First-principles data

LDA gives (Ga, Cl) co-doped anatase TiO$_2$ (1 Ga_Ti + 1 Cl_O in 8 f.u.) (most stable of the configurations tested, unstressed, P1 space group, axes in the ideal anatase setting with a ≤ b) (remark: not checked against measurements) an a-axis length of 3.671 angstrom, a unit cell parameter b of 4.146 angstrom, a lattice parameter c of 9.319 angstrom, a V/Z of 35.45 Å^3 and a max(abs(α − 90°), abs(β − 90°), abs(γ − 90°)) of 0.2 °.

HSE06 (as a correction to r²SCAN forces) gives InAs a cell length a of 6.109 angstrom. Experiment gives it a = 6.04 Å (zincblende, 293 K).

r2SCAN gives wurtzite AlN with Zn on 8.33% of the cation sites and Si on 8.33% of the cation sites ((0001) film at +2% biaxial strain, one quasi-random Al40Zn4Si4N48 cell) (remark: not checked against measurements) a cell length a of 3.167 angstrom and a lattice constant c of 4.937 angstrom.

LDA gives wurtzite GaN with Zn on 8.33% of the cation sites and Hf on 8.33% of the cation sites ((0001) film at 0% biaxial strain, one quasi-random Ga40Zn4Hf4N48 cell) (remark: not checked against measurements) a cell length a of 3.193 angstrom and a lattice constant c of 5.154 angstrom.

r2SCAN gives Mo$_5$As$_4$ (space group I4/m) a cell length a of 9.621 angstrom and a lattice parameter c of 3.295 angstrom. Experimentally, it has a = 9.601, c = 3.278 Å (Ti5Te4 type).

LDA predicts that In-doped wurtzite AlN with In on 16.7% of cation sites, confined to alternate (0001) planes (no applied stress or strain, modeled with an Al$_{40}$In$_8$N$_{48}$ cell) (remark: not checked against measurements) has a cell length a of 3.153 angstrom and a lattice constant c of 5.084 angstrom.

PBEsol predicts that polar orthorhombic (Pca21) Hf0.5Zr0.5O2 with Sc on 6.25% of the cation sites and compensating vacancies on 1.56% of the O sites ((111) film at -2% biaxial strain, one quasi-random Hf15Zr15Sc2O63 cell) (remark: not checked against measurements) has a cell length a of 5.183 angstrom, a b-axis lattice parameter of 4.996 angstrom and a lattice constant c of 5.045 angstrom.

r²SCAN+rVV10 gives wurtzite AlN with B on 4.17% of the cation sites ((0001) film at -1% biaxial strain, one quasi-random Al46B2N48 cell) (remark: not checked against measurements) a cell length a of 3.052 angstrom and a lattice constant c of 4.967 angstrom.

r2SCAN gives wurtzite GaN with La on 16.7% of the cation sites ((0001) film at -2% biaxial strain, one quasi-random Ga40La8N48 cell) (remark: not checked against measurements) a cell length a of 3.255 angstrom and a lattice constant c of 5.421 angstrom.

HSE06 predicts that gadolinium-doped ZrO$_2$ in the polar Pca2_1 phase, Gd on 6.25% of cation sites with compensating V_O on 1.56% of O sites (zero external stress, random alloy modelled by one Zr$_{30}$Gd$_2$O$_{63}$ SQS) (remark: not checked against measurements) has a cell length a of 5.275 angstrom, a b-axis lattice parameter of 5.085 angstrom and a lattice constant c of 5.123 angstrom.

LDA gives rock salt GaN with Sb on 8.33% of the cation sites (stress-free, one quasi-random Ga44Sb4N48 cell) (remark: not checked against measurements) a cell length a of 4.262 angstrom.

PBEsol gives zinc blende GaN with Y on 50% of the cation sites (stress-free, one quasi-random Ga24Y24N48 cell) (remark: not checked against measurements) a cell length a of 4.858 angstrom.

LDA gives TiO$_2$ with a rutile-type crystal structure ((001) thin film at an equibiaxial strain of -0.5%, P42/mnm phase, axes of the rutile prototype with a ≤ b) (remark: not checked against measurements) an a-axis length of 4.529 angstrom, a unit cell parameter b of 4.529 angstrom, a lattice parameter c of 2.929 angstrom and a V/Z of 30.04 Å^3.

PBEsol gives (La, F) co-doped anatase TiO$_2$ (1 La_Ti + 1 F_O in 16 f.u.) (minimum-energy configuration among those sampled, fully optimized, Pm symmetry, axes as in undistorted anatase, ordered a ≤ b) (remark: not checked against measurements) an a-axis length of 3.780 angstrom, a unit cell parameter b of 3.783 angstrom, a lattice parameter c of 10.003 angstrom, a V/Z of 35.75 Å^3 and a max(abs(α − 90°), abs(β − 90°), abs(γ − 90°)) of 0.3 °.

LDA gives a SrTiO$_3$–BaTiO$_3$ perovskite superlattice with (110) orientation (1 and 1 cation planes in turn, stress-free, space group Pm, pseudocubic axes a ≤ b) (remark: not checked against measurements) an a-axis length of 3.907 angstrom, a unit cell parameter b of 3.907 angstrom, a lattice parameter c of 3.891 angstrom, a V/Z of 59.39 Å^3, a mean metal–anion–metal bridging angle between octahedra of 175.9 ° and a max(abs(α − 90°), abs(β − 90°), abs(γ − 90°)) of 0.1 °.

LDA gives wurtzite AlN with Mg on 6.25% of the cation sites and W on 2.08% of the cation sites (stress-free, one quasi-random Al44Mg3WN48 cell) (remark: not checked against measurements) a cell length a of 3.114 angstrom and a lattice constant c of 4.953 angstrom.

PBEsol gives rutile TiO2 with 2 Ga for Ti and 1 O vacancy in 24 formula units (lowest arrangement found, stress-free, space group Amm2, the ideal rutile cell's axes a ≤ b) (remark: not checked against measurements; its symmetry isn't settled) an a-axis length of 4.593 angstrom, a unit cell parameter b of 4.593 angstrom, a lattice parameter c of 2.945 angstrom, a V/Z of 31.06 Å^3 and a max(abs(α − 90°), abs(β − 90°), abs(γ − 90°)) of 0.7 °.

r2SCAN predicts that LiMg$_2$Ga (space group Fm$\bar{3}$m) has a cell length a of 6.616 angstrom. Measurements on it find a = 6.569 Å (diffraction).

LDA gives polar orthorhombic (Pca21) HfO2 with Al on 6.25% of the cation sites, compensating vacancies on 1.56% of the O sites and uncompensated vacancies on 3.12% of the O sites (stress-free, one quasi-random Hf30Al2O61 cell) (remark: not checked against measurements) a cell length a of 5.160 angstrom, a b-axis lattice parameter of 4.949 angstrom and a lattice constant c of 4.965 angstrom.

PBEsol predicts that Sc-substituted GaN in the layered hexagonal phase, kept flat, with Sc at 41.7% cation-site occupancy (epitaxially strained to the (0001) plane of the wurtzite phase at -3% biaxial strain, single Ga$_{28}$Sc$_{20}$N$_{48}$ SQS) (remark: not checked against measurements) has a cell length a of 3.232 angstrom and a lattice constant c of 5.175 angstrom.

PBEsol gives perovskite SrTiO$_3$:Hf (1 Hf_Ti per 4 f.u.) (fully strained (001) epi film on SrMoO$_3$, SG P1, pc axes a ≤ b) (remark: not checked against measurements; for one orientation of the dopants) an a-axis length of 3.951 angstrom, a unit cell parameter b of 3.951 angstrom, a lattice parameter c of 3.953 angstrom, a V/Z of 61.70 Å^3, a mean metal–anion–metal bridging angle between octahedra of 165.7 ° and a max(abs(α − 90°), abs(β − 90°), abs(γ − 90°)) of 0.1 °.

r²SCAN+rVV10 predicts that wurtzite ZnO with Ca on 8.33% of the cation sites ((0001) film at +1% biaxial strain, one quasi-random Zn44Ca4O48 cell) (remark: not checked against measurements) has a cell length a of 3.304 angstrom and a lattice constant c of 5.142 angstrom.

PBEsol gives Ti-substituted Pca2₁ HfO$_2$, 12.5% of cation sites ((111) film, ε$_{xx}$ = ε$_{yy}$ = 0%, single SQS cell (Hf$_{28}$Ti$_4$O$_{64}$)) (remark: not checked against measurements) a cell length a of 5.212 angstrom, a b-axis lattice parameter of 4.972 angstrom and a lattice constant c of 5.013 angstrom.

r²SCAN+rVV10 gives gadolinium-doped wurtzite GaN (50% of cation sites) (zero external stress, random alloy modelled by one Ga$_{24}$Gd$_{24}$N$_{48}$ SQS) (remark: not checked against measurements) a cell length a of 3.581 angstrom and a lattice constant c of 5.292 angstrom.